Simulation summary

When Ta2Si (I4/mcm) (+1% biaxial strain in the (110) plane) is calculated with PBEsol, the electron-phonon coupling constant λ is 0.387 and the electrons' mean free path at 300 K is 4.991 nm. When L12 Ni3Ge (Pm-3m) (at 4 GPa) is calculated with r2SCAN (remark: doubtful), the electron-phonon coupling constant λ is 0.116 and the electrons' mean free path at 300 K is 10.46 nm. We ran PBEsol on TaWN2 (Imm2) and found that its electron-phonon coupling constant λ is 0.613 and its electrons' mean free path at 300 K is 5.280 nm. When Li3In2 (R-3m) (+3% shear strain between [1-100] and [0001]) is calculated with PBEsol, the electron-phonon coupling constant λ is 0.316 and the electrons' mean free path at 300 K is 14.79 nm. In the lab, Na (Im-3m) shows an electron–phonon coupling constant of 0.16 (recommended thermodynamic lambda). When Na (C2/m) is calculated with r2SCAN, the electron-phonon coupling constant λ is 0.173 and the electrons' mean free path at 300 K is 48.01 nm. We ran PBEsol on fcc Ca (at 0.5 GPa) and found that its electron-phonon coupling constant λ is 0.159 and its electrons' mean free path at 300 K is 14.86 nm. In the lab, Cu (Fm-3m) at ambient pressure shows an electron–phonon coupling constant of 0.13 (tunnelling). We ran r2SCAN on Cu (at 4 GPa) and found that its electron-phonon coupling constant λ is 0.120 and its electrons' mean free path at 300 K is 41.78 nm. We ran PBEsol on L12 HfAl3 (Pm-3m) and found that its electron-phonon coupling constant λ is 0.355 and its electrons' mean free path at 300 K is 11.88 nm. We ran r2SCAN on C15 ZrZn2 (remark: doubtful: the k-mesh, or the interpolation on it, may be too coarse) and found that its electron-phonon coupling constant λ is 0.959. In the lab, Zr (hcp, P63/mmc) shows an electron–phonon coupling constant of 0.41. We ran r2SCAN on fcc Zr and found that its electron-phonon coupling constant λ is 1.321 and its electrons' mean free path at 300 K is 1.923 nm. When fluorite-type NiSi2 is calculated with PBEsol, the electron-phonon coupling constant λ is 0.271 and the electrons' mean free path at 300 K is 13.35 nm. We ran r2SCAN on NbMo (Pm-3m) and found that its electron-phonon coupling constant λ is 0.289 and its electrons' mean free path at 300 K is 15.45 nm. We ran r2SCAN on rock-salt YSe (Fm-3m) and found that its electron-phonon coupling constant λ is 1.073 and its electrons' mean free path at 300 K is 2.556 nm. We ran PBEsol on alpha-NiS (P63/mmc) (at 15 GPa) (remark: doubtful) and found that its electron-phonon coupling constant λ is 0.674. We ran PBEsol on AlCu (Pmma) and found that its electron-phonon coupling constant λ is 0.183 and its electrons' mean free path at 300 K is 25.91 nm. When AuCu3-type ScPd3 is calculated with r2SCAN, the electron-phonon coupling constant λ is 0.256 and the electrons' mean free path at 300 K is 15.23 nm. In experiments on PdTe (P63/mmc) at ambient pressure, the electron–phonon coupling constant is 0.7 (polycrystal, by McMillan's formula, McMillan formula from Tc and a Debye temperature of 200 K). We ran PBEsol on kotulskite (PdTe) (at 1 GPa) (remark: doubtful) and found that its electron-phonon coupling constant λ is 0.635. Experimentally, V (bcc, Im-3m) at ambient pressure has an electron–phonon coupling constant of 0.6. We ran PBEsol on V (Im-3m) (at 4 GPa) (remark: doubtful) and found that its electron-phonon coupling constant λ is 1.685 and its electrons' mean free path at 300 K is 1.582 nm. We ran r2SCAN on cubic LuH2 and found that its electron-phonon coupling constant λ is 0.333 and its electrons' mean free path at 300 K is 10.07 nm. We ran r2SCAN on AuAlGa (F-43m) (1 + 1 superlattice) and found that its electron-phonon coupling constant λ is 0.442 and its electrons' mean free path at 300 K is 14.38 nm. Experiment gives unstrained NbN (phase not stated) an electron–phonon coupling constant of 0.95 (femtosecond pump-probe reflectivity). When WC-type NbN (+2% uniaxial strain along [11-20]) is calculated with PBEsol (remark: doubtful), the electron-phonon coupling constant λ is 0.106 and the electrons' mean free path at 300 K is 21.35 nm. In the lab, unstrained Mo (bcc, Im-3m) shows an electron–phonon coupling constant of 0.41 (by McMillan's formula, from McMillan equation with mu* = 0.13). When Mo (+3% shear strain between [001] and [110]) is calculated with PBEsol, the electron-phonon coupling constant λ is 0.432 and the electrons' mean free path at 300 K is 12.61 nm. When MoWC2 (Pmm2) (1 + 1 superlattice) is calculated with PBEsol (remark: doubtful), the electron-phonon coupling constant λ is 0.165 and the electrons' mean free path at 300 K is 22.98 nm. We ran PBEsol on D022 TiAl3 (I4/mmm) (-2% uniaxial strain along [110]) and found that its electron-phonon coupling constant λ is 0.153 and its electrons' mean free path at 300 K is 16.74 nm.